DFT results

Ga₄P₂AsSb (P-4m2)
functional: r2SCAN
crystallographic density D_x: 4.883 g/cc
mean distance to the closest neighbouring atom: 2.430 Å
length of lattice vector a: 4.013 Å
length of lattice vector c: 11.35 Å
mean Ga-site bond distance (CN = 4): 2.460 Å

β-BiAsO₄, (110) in-plane biaxial strain of -1.5%, no out-of-plane cell relaxation
functional: r2SCAN
remark: without LO-TO splitting
ω_max(Γ): 828 1/cm

ZrHfN2 (Pmmn)
functional: PBEsol
formation enthalpy: -1.91 eV atom⁻¹

SrPbCdO₂Br₂ (Cm)
functional: PBEsol
electron effective mass m*: 0.74 m0

NbCo2Zn (Fm-3m)
functional: N12
lowest zone-center optical phonon frequency (negative if imaginary): 204.8 1/cm

YScO₄ (Cm), under 6 GPa
functional: LDA
volume per atom: 10.8 Å3/atom

r-BN (R3m)
functional: r2SCAN+rVV10
lowest zone-center optical phonon frequency (negative if imaginary): 761.8 1/cm
directionally averaged lattice thermal conductivity κ_L at 300 K: 265.3 W/(m K)
lattice thermal conductivity κ_⊥ (normal to c) at 300 K: 392.9 W/(m K)
isotopically pure lattice thermal conductivity κ_pure at 300 K, averaged over x, y and z: 328.2 W/(m K)
measured: BN (P63/mmc): thermal conductivity = 390 W/(m K) (polycrystal, in the basal plane, 295 K, steady state); BN (phase not stated): thermal conductivity = 60 W/(m K) (ceramic, 298 to 373 K)

BaSrW₂O₈ (I-4m2)
functional: r2SCAN
crystallographic density D_x: 5.498 g/cc
mean distance to the closest neighbouring atom: 1.919 Å
length of lattice vector a: 7.870 Å
length of lattice vector c: 7.029 Å
mean interatomic distance between tungsten and its 4 nearest neighbouring atoms: 1.780 Å

Ca4Sn2Se7S (Pm)
functional: SevenNet-0 (machine-learned potential)
formation enthalpy: -1.30 eV atom⁻¹

Se (C2/m), at 1 GPa
functional: r2SCAN+D3(BJ)
volume per atom: 27.2 Å3/atom
measured: Se (P21/c) at ambient pressure: volume = 29.81 Å³/atom (299 K, diffraction)

Ga5N4As (I-4m2)
functional: HSE12s
volume per atom: 13.1 Å3/atom

Sc2GeS (P63/mmc)
functional: HSE06
electronic density of states near the Fermi level (within about 0.2 eV): 0.162 states/eV per atom
Hill shear modulus: 46.86 GPa
Hill Young's modulus E_H: 118.5 GPa
elastic stiffness constant C11: 126.9 GPa
elastic stiffness constant C12: 55.21 GPa
elastic stiffness constant C13: 53.60 GPa